Mg2PSb3 (Cmc21) / PET-MAD-S 1.6 (machine-learned potential) (remark: without LO-TO splitting) / maximum zone-center phonon frequency (no LO-TO splitting) 336 1/cm
tetragonal Mg2ScPd3 (P4/mmm) / BEEF-vdW / enthalpy of formation -0.79 eV/atom
monoclinic Ge2H4O2SSe (Pc) / r2SCAN+D3(BJ)-ATM / cell volume per atom 14.5 Å³ per atom
Ti4Mn3Ru (Pmmm), -2.4% biaxial strain in the (001) plane, other dimensions held / PBEsol / net magnetization 0.00 μB/atom
orthorhombic CoNiCu3 (Imm2) / HSE06 (remark: doubtful: it includes the strain energy of another functional's geometry) / enthalpy of formation 0.01 eV/atom
monoclinic Y2ZnSnO6 (C2/m) / SevenNet-l3i5+D3(BJ) (machine-learned potential) / arithmetic mean of the Voigt and Reuss shear moduli 31.37 GPa / isotropic Young's modulus in the Voigt–Reuss–Hill (VRH) scheme 87.19 GPa / Hill-averaged Poisson ratio 0.390 / speed of sound (longitudinal, polycrystalline) 5.368 km s⁻¹ / transverse elastic wave velocity in the polycrystal 2.281 km s⁻¹ / Debye temperature derived from elastic moduli 329.8 K
orthorhombic Nb15Co (Cmmm), +0.8% uniaxial strain parallel to [010] / PET-MAD-S 1.6 (machine-learned potential) / cell volume per atom 17.7 Å³ per atom
rhombohedral InSbS2 (R3m), under biaxial strain of +0.75% in the (0001) plane / rVV10 / cell volume per atom 26.8 Å³ per atom
trigonal LaGeTeO6 (P312) / PBEsol / enthalpy of formation -2.00 eV/atom
rhombohedral InNiF6 (R-3), NSP calculation / PBEsol / cell volume per atom 12.8 Å³ per atom
orthorhombic Sc2Te3 (Fddd) / HSE06 / cell volume per atom 30.1 Å³ per atom; vs experiment: volume 29.41 Å³/atom (298 K, diffraction)
monoclinic LaPtAl (C2/m) / OFR2 / near-Fermi-level density of states (DOS, window half-width ≈ 0.2 eV) 0.594 states/eV per atom
orthorhombic La2Pt2SiGe3 (Amm2), -3% uniaxial strain parallel to [001] / r2SCAN / near-Fermi-level density of states (DOS, window half-width ≈ 0.2 eV) 0.342 states/eV per atom / longitudinal stress in uniaxial tension (+) or compression (−) -4.121 GPa
orthorhombic La3LuRu4Sn2 (Amm2) / SOGGA / near-Fermi-level density of states (DOS, window half-width ≈ 0.2 eV) 0.677 states/eV per atom
cubic Pd7Cd (Fm-3m) / r2SCAN / density ρ 11.52 g cm⁻³ / avg. NN distance rNN 2.795 Å / unit cell dimension a 7.906 Å / average Cd-site bond length (12 nearest neighbors) 2.795 Å
rhombohedral AcCd2BiO6 (R3), under biaxial strain of -1.2% in the (0001) plane / r2SCAN (remark: doubtful) / harmonic average of the effective mass of holes over crystal directions 2.744 mₑ